Computed values

NaBH4 (P42/nmc), (001) surface, 14.5 Å film by r2SCAN => computed minimum direct band gap 6.588 eV
YBi2SbS6 (Cm), sheet, 2 layers by vdW-DF-C09 => computed minimum direct band gap 0.959 eV
ferroelectric orthorhombic HfO2(100) surface, 5.2 Å slab by PBEsol => computed minimum direct band gap 4.067 eV [experiment: bulk HfO2 (phase not stated): smallest direct gap = 5.9 eV]
O2Sn(100) surface (I4/m), 16.2 Å slab by PBE+D3 => computed minimum direct band gap 0.910 eV [experiment: bulk O2Sn (P42/mnm): band gap = 3.6 eV (300 K, optical)]
HfSSe (P3m1) by PBE0@PBE => computed minimum direct band gap 3.221 eV
sinoite (N2OSi2), (010) surface, 5.5 Å slab by HSE06@PBE => computed minimum direct band gap 4.162 eV
WMoTe4 (Cm), sheet, 1 layer by rVV10 => computed minimum direct band gap 1.021 eV
ordered Mg0.5Zn0.5O(11-20) surface (R3m), 8.1 Å slab by HSE06 => computed minimum direct band gap 3.659 eV [experiment: Mg0.5Zn0.5O (alloy, P63mc): band gap = 4.5 eV (film)]
Ag2InAlSe4 (I-4), (100) surface, 12.0 Å film by HSE06@PBE => computed minimum direct band gap 1.452 eV
In2SbBi, (11-20) film, about 7 Å thick ({110} on the underlying cubic axes), with P for the outermost Bi by LDA => computed minimum direct band gap 0.436 eV
ordered Ga0.5Al0.5N(11-20) surface (P3m1), 7.9 Å slab by HSE06@PBE => computed minimum direct band gap 3.269 eV
tetragonal scheelite BiVO4 (I41/a), (001) surface, 11.6 Å film by SCAN => computed minimum direct band gap 2.449 eV